Calculated properties

According to r2SCAN, tetragonal strontium acetylide ((110) biaxial strain, ε = -1.2%) has a volume per atom of 18.7 A^3/atom. Experiment gives unstrained SrC2 (I4/mmm) a volume of 19.09 Å³/atom (diffraction).

According to PBEsol, PdAlSn (F-43m) has a volume per atom of 19.3 A^3/atom.

At the GFN1-xTB (tight binding) level, Sn$_3$SiGe$_4$ (Pmm2) (at p = 3 GPa) shows a volume per atom of 25.9 A^3/atom.

According to MS-B86bl, B3PAsSb (P3m1) (-2.25% biaxial strain in the (0001) plane) has a volume per atom of 14.0 A^3/atom.

According to LDA, ZnSn5 (Cmmm) (remark: doubtful: it relaxed to a cell whose proportions differ from the given one's by over 8%) has a volume per atom of 24.3 A^3/atom.

According to r2SCAN, In$_4$GaP$_3$Bi$_2$ (Imm2) has a volume per atom of 29.2 A^3/atom.

According to PET-MAD-S 1.6 (machine-learned potential), Sr2RuGa (R3m) (-1.5% biaxial strain in the (0001) plane) has a volume per atom of 31.8 A^3/atom.

At the LDA level, 2H-WS2 (P63/mmc) (+0.75% biaxial strain in the (0001) plane) shows a volume per atom of 17.3 A^3/atom. In experiments on unstrained WS2 (P63/mmc), the volume is 17.68 Å³/atom (diffraction).

According to r2SCAN, AlB$_2$N$_3$ (P6$_3$mc) (at p = 12 GPa) has a volume per atom of 7.1 A^3/atom.

According to PBEsol, FrCs$_2$K$_3$Br$_6$ (C2/m) has a volume per atom of 40.9 A^3/atom.

According to SOGGA, plumbic oxide (I4/m) has a volume per atom of 17.6 A^3/atom. When PbO2 (P42/mnm) is measured, the volume is 13.88 Å³/atom (diffraction).

According to PBEsol+D3(BJ), Mg$_3$O$_2$Se (Immm) has a volume per atom of 12.7 A^3/atom.

At the HSE06+D3(BJ) level, Si3GeS4 (Cm) shows a volume per atom of 21.7 A^3/atom.

According to rev-vdW-DF2, orthorhombic silicon(IV) selenide (at p = 2 GPa) has a volume per atom of 24.8 A^3/atom. In the lab, SiSe2 (Ibam) at ambient pressure shows a volume of 28.28 Å³/atom (diffraction).

At the SOGGA level, Sc$_3$GaO (P6$_3$/mmc) shows a volume per atom of 16.1 A^3/atom.

According to r2SCAN, HfTaSi (Ima2) has a volume per atom of 17.1 A^3/atom.